KMnRhS3 (R-3m)
functional: r²SCAN
largest atomic moment: 4.03 μB
magnetisation: 0.00 T
lead of parallel spins over the best other order: -160 meV per magnetic atom

NaYHg2O4 (R-3m)
functional: r²SCAN
formation energy: -1.55 eV/atom

In3SbSeS2 (P3m1)
functional: r²SCAN+rVV10
volume: 28.6 Å³/atom

LiCr(CO3)2 (R-3)
functional: r²SCAN
remark: the magnetic order is undecided
largest atomic moment: 2.46 μB
magnetisation: 0.39 T
lead of parallel spins over the best other order: 0.0 meV per magnetic atom

Eu(OH)Br2 (P21/m)
functional: PBEsol
energy to lift an f electron into the empty bands, in the Hubbard-I limit: 8.7 eV

mercury(II) selenide (I4/m)
functional: r²SCAN+rVV10
volume: 31.2 Å³/atom
observed: HgSe (F-43m): volume 27.98 Å³/atom (diffraction)

Li2CoO3 (C2/m)
functional: r²SCAN+U+rVV10
density: 4.25 g/cm³
energy above competing phases: -11 meV/atom

gamma-gallium monoselenide (R3m)
functional: r²SCAN
net magnetic moment: 0.00 μB/atom

LiAlSiS4 (I-4)
functional: r²SCAN
electronic permittivity by r2SCAN: 4.23

Nb4MoOs3 (Im-3m)
functional: PBE
density: 13.22 g/cm³
cohesive energy: 7.64 eV/atom
states at Fermi level: 0.86 per eV per atom

TlSn2IrS6 (C2/m)
functional: r²SCAN+rVV10
net magnetic moment: 0.00 μB/atom

LiZnFeF6 (P-421m)
functional: r²SCAN+U
net magnetic moment: 0.00 μB/atom

(POCl3)(PO2Cl3) (P1)
functional: r²SCAN+D4
net magnetic moment: 0.00 μB/atom

Ba3Tm2O6 (R-3m)
functional: r²SCAN
formation energy: -3.02 eV/atom

Tl2Hg3Ge2Te8 (C2)
functional: r²SCAN+rVV10
shear modulus: 7 GPa
Young's modulus: 20 GPa

SrMnIrO6 (P-31c)
functional: r²SCAN
net magnetic moment: 0.00 μB/atom

NaZr4S8 (P-3m1), no spin
functional: PBE
volume: 25.7 Å³/atom

CaCdB2O5 (P-1)
functional: r²SCAN
net magnetic moment: 0.00 μB/atom

K2NaAuTe2 (Ibam)
functional: PBE
calculated band gap: 1.67 eV

zinc-blende BeSe (F-43m)
functional: diffusion Monte Carlo on cohesion (with LDA's fixed nodes)
cohesive energy by diffusion Monte Carlo: 3.97 eV per atom
observed: cohesive energy 725 kJ/mol (heats of formation)

LiCoF6 (R-3)
functional: r²SCAN+U
density: 3.39 g/cm³
energy above competing phases: 23 meV/atom

ZnBe2MoN4 (I-4)
functional: HSE06
calculated band gap: 3.28 eV

ScRhB (P-62m)
functional: r²SCAN
formation energy: -0.84 eV/atom

K4Fe2O3 (Ama2)
functional: r²SCAN
volume: 21.4 Å³/atom

BaNd2NiO5 (Immm)
functional: r²SCAN+U
remark: 4f moments left out
net magnetic moment: 0.00 μB/atom

PdBe2 (Fm-3m)
functional: r²SCAN
volume: 12.6 Å³/atom

Mn2Si2P (P-4c2)
functional: PBE
density: 5.36 g/cm³
energy above competing phases: 126 meV/atom
cohesive energy: 4.44 eV/atom
states at Fermi level: 0.50 per eV per atom

TiZnGe (P63/mmc)
functional: r²SCAN
net magnetic moment: 0.16 μB/atom

NaLu2AuO4 (P-3m1)
functional: r²SCAN
formation energy: -2.73 eV/atom

MgAl2S4 (Pmn21)
functional: r²SCAN+rVV10
formation energy: -1.38 eV/atom

CaFe3O5 (C2/m)
functional: r²SCAN
remark: the magnetic order is undecided
largest atomic moment: 3.69 μB
magnetisation: 0.00 T
size of the spin polarisation at Fermi level: 0.0 %
lead of parallel spins over the best other order: -172.7 meV per magnetic atom
observed: CaFe3O5 (Cmcm): ordered moment 3.792 μB (for Fe, 5 K, neutron powder diffraction)

HgAu2SeS (P31)
functional: r²SCAN+rVV10
volume: 25.2 Å³/atom